Simulation summary

r2SCAN+rVV10 run on YSc2InN [P4/mmm], -1.5% biaxial strain in the (100) plane finished: electronic DOS in a window of about ±0.2 eV centered on the Fermi energy = 0.458 states/eV per atom
PET-OMAD-S (machine-learned potential) run on Hf4AlC3 [P63/mmc] finished: cell volume per atom = 14.3 Å3/atom
MACE-MPA-0 (machine-learned potential) run on MnFe3 [Pmma] finished: formation energy from the elements = 0.05 eV/atom
WC run on BaSiP2O8 [C2/m] finished: calculated band gap Eg = 5.63 eV
DFT (r2SCAN) run on LaLu5IrTe2 [Amm2] finished: unit cell dimension a = 3.925 angstrom, lattice parameter b = 14.93 angstrom, lattice constant c = 8.037 angstrom, density = 10.30 g/cm^3, average distance from each atom to its closest neighbor = 2.955 angstrom
PET-OMat-S (machine-learned potential) run on MgCoFe2B [P4/mmm] finished: formation energy from the elements = -0.01 eV/atom
vdW-DF2 run on SrAl2S4 [I422] finished: lowest Γ-point phonon frequency excluding acoustic modes (imaginary reported as negative) = 59.18 cm⁻¹
rev-vdW-DF2 run on Sc2CF2 [R-3m] (remark: without LO-TO splitting) finished: ω_max(Γ) = 666 cm⁻¹
MACE-MPA-0 (machine-learned potential) run on Pd8Mn [I4/mmm] finished: second-order elastic constant C44 = 79.45 GPa, Poisson's ratio (Hill) = 0.342, longitudinal sound velocity vl (polycrystalline) = 4.376 km s⁻¹, transverse acoustic velocity vT in polycrystalline form = 2.146 km s⁻¹, elastic-constant Debye temperature TD = 288.4 K
EAM (force field) run on Fe2PtPdNi4 [P4/mmm] finished: cell volume per atom = 11.9 Å3/atom
hybrid DFT (HSE06) run on TaFeCo4 [F-43m], on the lattice of HfFeCo4 finished: electronic DOS in a window of about ±0.2 eV centered on the Fermi energy = 0.323 states/eV per atom, spin polarization near the Fermi level = 12.01 %, max. atomic spin moment ms = 3.319 μB
PET-MAD-S 1.6 (machine-learned potential) run on BeO [P42/mnm] finished: cell volume per atom = 7.1 Å3/atom [lab value: volume 6.97 Å³/atom (diffraction)]
DFT (PBEsol) run on TiNiSi2 [Pmn21] finished: electronic DOS in a window of about ±0.2 eV centered on the Fermi energy = 0.379 states/eV per atom
DFT (r2SCAN) run on Ir8Li3HgGe4 [I4/mmm] finished: formation energy from the elements = -0.10 eV/atom
DFT (PBEsol) run on MgSe2 [Pa-3], on the lattice of MgTe2 finished: average electron effective mass = 0.62 m_e
DFT (r2SCAN) run on Sr2CoZnO2S2 [P3m1] finished: formation energy from the elements = -1.96 eV/atom